Crystal  Symmetry  System  Functional  Remark  Result  measured
RbCrVCl6  P312, trigonal  -  r2SCAN  -  max. atomic spin moment m_s 2.967 μB  -
Ga2AlAs3  P31m, trigonal  (10-10) slab, film thickness 12.0 Å  HSE06  -  CBM depth below vacuum 3.75 eV  -
Co2NiCu  P3m1, trigonal  neutral vacancy on the copper sublattice (V_Cu), 36-atom simulation cell, with respect to the elemental phases  PBEsol  -  energy of formation 1.38 eV  -
AlCl3  R-3, rhombohedral  2D sheet, 4 monolayers  optB88-vdW  -  IP 8.20 eV  -
TiCrMnAl  F-43m, cubic  (110) slab, film thickness 8.4 Å  r2SCAN  doubtful  surface energy σ 2.01 J/m^2  -
W3Pd13  Amm2, orthorhombic  -  r2SCAN  -  unit-cell edge length a 7.622 Å; cell length b 7.924 Å; c 7.908 Å  -
ilmenite NiTiO3  -  molybdenum substituting for titanium (Mo_Ti), x_Mo = 12.5%  LDA  not the ground state; doubtful  calculated energy separation between the highest filled and lowest empty states 0.022 eV  -
Cs2Te3  Immm, orthorhombic  (100) slab, film thickness 4.4 Å  LAK  -  calculated band-gap energy 1.28 eV  -
stishovite (SiO2)  P42/mnm  -  HSE06@PBE  -  calculated lowest direct bandgap 7.694 eV  optical gap = 8.75 eV (single crystal, 290 K, optical absorption threshold)
PdCu19  P4/mmm, tetragonal  -  r2SCAN  doubtful: the k-mesh, or the interpolation on it, may be too coarse  unit-cell edge length a 3.617 Å; c 17.77 Å  -
SnGe13  Imm2  neutral Ge vacancy (site 1 of 7), 28-atom cell  PBEsol  -  DOS within ~0.4 eV of E_F 0.186 states/eV per atom  -
ordered In0.375Ga0.5Al0.125Sb  Cm, monoclinic  neutral vacancy on the gallium sublattice (V_Ga) (site 1 of 4), 48-atom simulation cell, with respect to the elemental phases  PBEsol  -  energy of formation 2.09 eV  -
Ti3CrCN3  R3m  neutral N-on-C antisite, 32-atom cell  PBEsol  -  mean outward relaxation of the nearest neighbours around the defect 0.001 Å; largest host-atom relaxation distance 0.017 Å  -
Zn2Ga2Al3  C2/m, monoclinic  (100) slab, film thickness 17.1 Å  HSE06  doubtful: it includes the strain energy of another functional's geometry  surface energy σ 0.80 J/m^2  -
rhombohedral Al$_{4}$C$_{3}$  -  Bi replacing Al (site 1 of 2), 1 in every 28 substituted  HSE06  doubtful: it includes the strain energy of another functional's geometry  substitution energy 7.61 eV  -
IrPtCo6Ni2  Pm  -  HSE06  -  net magnetic moment μ 1.44 μB/atom  -